DFT results

| Compound | Space group | Case | lab value | Functional | Result |
|---|---|---|---|---|---|
| KNaCd₂H₆ | R32 | - | - | HSE06 | calculated band gap 0.00 eV |
| LaGe₃ | P6₃/mmc | spin-unpolarized | - | PBE | density 6.67 g/cm³; cohesive energy 4.35 eV/atom; states at Fermi level 0.45 per eV per atom |
| K2MnOF4 | P4/mmm | - | - | r2SCAN+U | net magnetic moment 0.00 μB per atom |
| Li2MgMn3N3 | P21/m | - | - | r²SCAN | largest atomic moment 3.01 μB; magnetisation 0.00 T; lead of parallel spins over the best other order -375 meV per magnetic atom |
| Ba₂PbCeO₆ | I4/m | - | - | r²SCAN | calculated band gap 2.55 eV |
| LiRuWO6 | P-421m | transition: Néel | - | r2SCAN+U fit to orders, Monte Carlo | Néel temperature by the fit to orders 87 K |
| IrTeCl | P6₃/mmc | - | - | r2SCAN+rVV10 | density 7.83 g/cm³; energy above competing phases 78 meV/atom; cohesive energy 4.24 eV/atom |
| CaGa₂Ge₂ | I4/mmm | - | - | r²SCAN | density 5.08 g/cm³; cohesive energy 3.32 eV/atom; states at Fermi level 0.35 per eV per atom |
| ZnMnTi2O6 | R3 | - | - | r²SCAN | volume 10.5 Å³ per atom |
| La₂FeGaO₆ | P2₁/c | - | - | r2SCAN+U | net magnetic moment 0.00 μB per atom |
| NaCr5Te6Se2 | C2/m | - | - | r²SCAN | formation energy -0.63 eV per atom |
| Ni3SnC | Pm-3m | - | - | r²SCAN | net magnetic moment 0.00 μB per atom |
| Li₂Mn₂OS₂ | I4/mmm | - | - | r²SCAN | volume 15.1 Å³ per atom |
| NaCuCdI₄ | I4̄ | - | - | r²SCAN | formation energy -0.75 eV per atom |
| cubic perovskite CsCaF3 | Pm-3m | - | - | r2SCAN+rVV10 | calculated band gap 8.09 eV |
| SnICl | Pmn2₁ | - | - | HSE06 | calculated band gap 3.13 eV |
| La₃Ru₂Rh₄Ga₉ | Cmmm | - | - | r²SCAN | net magnetic moment 0.00 μB per atom |
| KNbS3 | Cmc21 | - | - | HSE06 | net magnetic moment 0.00 μB per atom |
| BaNi₂ThO₆ | Fm3̄m | - | - | r2SCAN+U | formation energy -2.26 eV per atom |
| Ac₂Fe₂O₃Se₂ | I4/mmm | - | - | r²SCAN | largest atomic moment 3.26 μB; magnetisation 0.00 T; lead of parallel spins over the best other order -29 meV per magnetic atom |
| K₂SbAs₃Te₂ | P1̄ | - | - | HSE06 | calculated least direct gap 1.47 eV; calculated band gap with spin-orbit coupling 1.43 eV |
| CsRb4Cl5 | C2/m | - | - | r2SCAN+rVV10 | density 2.70 g/cm³; energy above competing phases 65 meV/atom; cohesive energy 3.29 eV/atom |
| TiVB₄ | Pmmm | spin-unpolarized | - | r²SCAN | density 4.84 g/cm³; cohesive energy 6.62 eV/atom; states at Fermi level 0.34 per eV per atom |
| monoclinic LuNiO₃ | - | - | - | HSE06 | formation energy -2.37 eV per atom |
| La₃Ni₃SbAs₂ | Cmcm | - | - | PBE | calculated band gap 0.00 eV |
| Mn2TlSbTe | Cmcm | - | - | r²SCAN | largest atomic moment 4.17 μB; magnetisation 0.00 T; lead of parallel spins over the best other order -339 meV per magnetic atom |
| FeAsO₄ | I4₁md | - | FeAsO4 (monoclinic, P21/c): density = 4.32 g/cm³ (single crystal, specific gravity) | r2SCAN+U | density 5.47 g/cm³ |
| BiScV₂O₈ | I4̄m2 | - | - | r2SCAN+rVV10 | density 5.19 g/cm³; energy above competing phases 45 meV/atom; cohesive energy 5.92 eV/atom |
| (N₂S₃)(AsF₆)₂ | C2 | - | - | r2SCAN+D4 | volume 14.4 Å³ per atom |
| NiBe | Pm3̄m | - | Young's modulus = 186 GPa (B2) | PBE | shear modulus 51.5 GPa; Young's modulus 141 GPa |
| zabuyelite (Li₂CO₃) | C2/c | - | optical gap = 7.5 eV (roughly, between 7.1 and 7.6 eV by the onset's assumed shape, at 295 K, by reflection electron energy loss spectroscopy), density = 2.11 g/cm³ (monoclinic, 298 K) | HSE06 | calculated least direct gap 7.43 eV; density 2.09 g/cm³; energy above competing phases -235 meV/atom |
| L12 MnPd₃ | - | transition: Curie | Curie temperature = 190 K (L1_2 (Cu3Au type), ordered alloy, heat-treated under high pressure) | PBE force theorem, Monte Carlo | Curie temperature by the force theorem 153 K |